Compound	Symmetry	Case	observed	Functional	Remark	Result
PtWSe₄	P2/m	-	-	r2SCAN+rVV10	-	DOS within ~0.2 eV of EF 0.496 states/eV per atom
Ca₂LaCP	P4mm	+1.5% biaxial strain in the (001) plane, other dimensions held	-	GGA-PBEsol	-	DOS within ~0.2 eV of EF 0.120 states/eV per atom; strain-induced change in total energy 3.571 meV per atom; ⟨σ∥⟩ (tension positive) 1.752 GPa
Pt4GeSi3	Pm	-	-	LDA	-	DOS within ~0.2 eV of EF 0.231 states/eV per atom
LuIn₂Al	P4/mmm	on the lattice of LuIn2Ga	-	PW91	doubtful: the k-mesh, or the interpolation on it, may be too coarse	DOS within ~0.2 eV of EF 0.455 states/eV per atom; mean Fermi velocity ⟨vF⟩ 6.606 10⁵ m/s
HfTaPd2Si4	Pm	+1% biaxial strain in the (100) plane	-	GGA-PBE	-	DOS within ~0.2 eV of EF 0.304 states/eV per atom; strain-induced change in total energy 1.999 meV per atom; ⟨σ∥⟩ (tension positive) 2.050 GPa
Hf2CN	R-3m	-	-	revPBE	-	DOS within ~0.2 eV of EF 0.224 states/eV per atom
SnRuAs₂	R3m	-	-	GGA-PBEsol	-	DOS within ~0.2 eV of EF 0.601 states/eV per atom; mean Fermi velocity ⟨vF⟩ 4.742 10⁵ m/s
β-iron monoboride	Pnma	spins alternating (010) planes	FeB (Pnma): ordered moment 1.1 μB (for Fe, 4 K, magnetisation)	GGA-PBE	-	DOS within ~0.2 eV of EF 0.844 states/eV per atom; maximum spin magnetic moment on a single atom 1.051 μB
NiSi2	Fm-3m	+1% uniaxial strain along [111]	-	LDA	-	DOS within ~0.2 eV of EF 0.288 states/eV per atom; mean Fermi velocity ⟨vF⟩ 6.690 10⁵ m/s; strain-induced change in total energy 0.922 meV per atom; axial stress under uniaxial loading (tensile positive) 2.228 GPa
CrFeB8	P2/m	-	-	SCAN	doubtful	DOS within ~0.2 eV of EF 0.103 states/eV per atom
fcc copper	-	-	-	PBE+D3(BJ)	-	DOS within ~0.2 eV of EF 0.297 states/eV per atom
β-LiAl	Fd-3m	-	-	r²SCAN	-	DOS within ~0.2 eV of EF 0.134 states/eV per atom
SbAlNAs	P3m1	on the lattice of GaAlNAs	-	GGA-PBE	-	DOS within ~0.2 eV of EF 0.161 states/eV per atom; mean Fermi velocity ⟨vF⟩ 6.565 10⁵ m/s
ZnAl	R3̄m	+2% biaxial strain in the (0001) plane	-	WC	-	DOS within ~0.2 eV of EF 0.319 states/eV per atom; mean Fermi velocity ⟨vF⟩ 14.11 10⁵ m/s
B1 tantalum(IV) carbide	-	-	-	SCAN	-	DOS within ~0.2 eV of EF 0.300 states/eV per atom; mean Fermi velocity ⟨vF⟩ 10.06 10⁵ m/s
MgBNi₃	Pm3̄m	on the lattice of MgCNi3	-	revPBE	-	DOS within ~0.2 eV of EF 0.751 states/eV per atom; maximum spin magnetic moment on a single atom 0.000 μB
Cd₂SeTe	R3̄m	-	-	LDA	-	DOS within ~0.2 eV of EF 0.343 states/eV per atom; mean Fermi velocity ⟨vF⟩ 4.809 10⁵ m/s
B2 nickel monoaluminide	Pm3̄m	-1.6% biaxial strain in the (110) plane	-	GGA-PBE	-	DOS within ~0.2 eV of EF 0.406 states/eV per atom; mean Fermi velocity ⟨vF⟩ 7.379 10⁵ m/s; strain-induced change in total energy 6.184 meV per atom; ⟨σ∥⟩ (tension positive) -5.430 GPa
MgPbF6	P4/mmm	-	-	LDA+U	doubtful	DOS within ~0.2 eV of EF 0.439 states/eV per atom
Hf₅CN₄	R3̄m	+1.5% uniaxial strain along [1-100]	-	GGA-PBE	-	DOS within ~0.2 eV of EF 0.299 states/eV per atom; strain-induced change in total energy 2.873 meV per atom; axial stress under uniaxial loading (tensile positive) 5.288 GPa
HfMoS₂Te₂	P3m1	-	-	LDA	-	DOS within ~0.2 eV of EF 0.418 states/eV per atom
MnFePd₆	Fm3̄m	on the lattice of MnFeNi6	-	AM05	-	DOS within ~0.2 eV of EF 0.771 states/eV per atom; degree of spin polarisation around EF -1.09 %; maximum spin magnetic moment on a single atom 3.287 μB
LaAgLi	P-6m2	-	-	LDA	-	DOS within ~0.2 eV of EF 0.967 states/eV per atom; mean Fermi velocity ⟨vF⟩ 3.156 10⁵ m/s
Na₆CSe	P6̄m2	-	-	SCAN	-	DOS within ~0.2 eV of EF 0.173 states/eV per atom
CuPbO₂	-	2D form	-	GGA-PBEsol	-	DOS within ~0.2 eV of EF 0.242 states/eV per atom
Na₂InGa	F4̄3m	-	-	PBEsol+D3(BJ)	-	DOS within ~0.2 eV of EF 0.178 states/eV per atom; mean Fermi velocity ⟨vF⟩ 7.272 10⁵ m/s
AgSbTeSe	R3m	on the lattice of AuSbTeSe	-	LAK	doubtful	DOS within ~0.2 eV of EF 0.083 states/eV per atom
diiron carbide	Pnnm	spins ferromagnetic	-	GGA-PBE	-	DOS within ~0.2 eV of EF 0.800 states/eV per atom; degree of spin polarisation around EF -51.25 %; maximum spin magnetic moment on a single atom 1.577 μB
ZrHf₄N₅	I4/m	-	-	optB88-vdW	doubtful	DOS within ~0.2 eV of EF 0.310 states/eV per atom
Ga4Sn3Pb	I-42m	-	-	LDA	doubtful	DOS within ~0.2 eV of EF 0.491 states/eV per atom
TaW₂N₃	R32	on the lattice of TaNb2N3	-	GGA-PBE	-	DOS within ~0.2 eV of EF 0.493 states/eV per atom
In₅Sb₄As	R3m	-	-	PBE+D3(BJ)	doubtful	DOS within ~0.2 eV of EF 0.035 states/eV per atom